formula; symmetry; lab value; theory; result
InCu2La2; Pbam; -; r²SCAN; resistivity times mean free path along worst axis 30.2 ×10⁻¹⁶ Ω m²
AlCoFe6; P4/mmm; -; r²SCAN; "nearest neighbours (Fe–Co) 2.45 Å; nearest neighbours (Fe–Fe) 2.45 Å; nearest neighbours (Fe–Al) 2.52 Å"
Ba2Ni2Ge2N; C2/m; -; r²SCAN; "electrons per atom (filled shells, Ba 5p) 6.0; band centre from the Fermi level (filled shells, Ba 5p) -13.59 eV; electrons per atom (filled shells, Ni 3d) 8.7; band centre from the Fermi level (filled shells, Ni 3d) -2.42 eV; electrons per atom (filled shells, Ge 4s) 1.6; band centre from the Fermi level (filled shells, Ge 4s) -8.56 eV"
GaZn4Au3Y2; P-4m2; -; r²SCAN; "interband ε2 (0.5 eV) 96; interband ε2 (0.75 eV) 48; interband ε2 (1 eV) 33; interband ε2 (1.25 eV) 20; interband ε2 (1.5 eV) 14; interband ε2 (2 eV) 8.8"
In2TaBr8; P-1; -; r²SCAN+rVV10; net magnetic moment 0.0 μB/atom
PtCa2Ge3; Cm; -; r²SCAN; "wavelength (dip in reflectance) 660 nm; reflectance (dip in reflectance) 49 %"
Sn2Cr; Fddd; -; r²SCAN; "mean Bader basin volume (Cr) 13.9 Å³; mean Bader basin volume (Sn) 25.4 Å³"
InPtDy; P-62m; -; r²SCAN; states at Fermi level with spin-orbit coupling 0.74 per eV per atom
crednerite MnCuO2; -; density = 5380 kg/m³ (crednerite), bulk modulus = 116 GPa (monoclinic distorted delafossite, powder, synchrotron XRD in diamond anvil cell); r²SCAN+U; "shear modulus 45.5 GPa; Young's modulus 122 GPa; Poisson ratio 0.34; density 5.40 g/cm³; hydrostatic bulk modulus 112 GPa; universal anisotropy index 2.7"
MgMnVP2O8F2; P-1; -; r²SCAN+U; "mean spins with what they induce (Mn) 5 μB; mean spins with what they induce (V) 1 μB"
C11H8Cl2N2OS; P-1; -; r²SCAN+rVV10; "elastic constant (C45) 0.5 GPa; elastic constant (C46) 0.3 GPa; elastic constant (C56) 1.5 GPa"
Fr2KLaBr6; Fm-3m; -; r²SCAN+rVV10; formation energy -2.1 eV/atom
MnCr; Imma; -; r²SCAN; "nearest neighbours (Mn–Mn) 2.63 Å; nearest neighbours (Cr–Mn) 2.64 Å"
Se; P212121; -; r²SCAN+rVV10; "electrons per atom (filled shells, Se 4p) 4.1; band centre from the valence band top (filled shells, Se 4p) -3.02 eV"
ZnDy2S4; Pnma; -; r²SCAN; "field gradient Vzz (Zn) -1.50 ×10²¹ V/m²; field gradient's asymmetry (Zn) 0.76; quadrupole coupling size (Zn) 4.42 MHz; highest NQR line (Zn) 1.22 MHz"
RbCdPuTe3; Cmcm; -; r²SCAN+rVV10; "band centre from the valence band top (filled shells, Pu 5f) -0.86 eV; electrons per atom (filled shells, Te 5s) 1.7; band centre from the valence band top (filled shells, Te 5s) -10.77 eV; electrons per atom (filled shells, Te 5p) 4.7; band centre from the valence band top (filled shells, Te 5p) -2.17 eV"
RbHCl; P21/c; -; r²SCAN+rVV10; "energy above hull 55 meV/atom; cohesive energy 2.96 eV/atom; density 2.26 g/cm³"
Ni7SnSb2; I4/mmm; -; r²SCAN; calculated band gap with spin-orbit coupling 0.00 eV
Bi2YF11; Ibam; -; r²SCAN; "nearest neighbours (Bi–F) 2.10 Å; nearest neighbours (Y–F) 2.27 Å"
Sn2Co2Hf; Pmmn; -; r²SCAN; "resistivity times mean free path along worst axis 116 ×10⁻¹⁶ Ω m²; spin polarisation of current 3 %"
HfCaSe3; P6_3/mmc; -; r²SCAN+rVV10; "sunlight absorbed by an opaque piece 69 %; daylight through a 10 nm film 51 %; width of hyperbolic range 0.00 eV; mean interband ε2 from 800 to 2500 nm 6.3"
Rh4HfSi2; Pnma; -; r²SCAN; resistivity times mean free path along worst axis 66.0 ×10⁻¹⁶ Ω m²
Al2Mg; P6_3/mmc; -; r²SCAN; "interband ε2 (3 eV) 7.7; interband ε2 (5 eV) 1.8"
ZnNi4La2As3; P-4m2; -; r²SCAN; "elastic constant (C11) 206 GPa; elastic constant (C12) 61.6 GPa; elastic constant (C13) 100 GPa; elastic constant (C33) 172 GPa; elastic constant (C44) 63.7 GPa; elastic constant (C66) 41.3 GPa"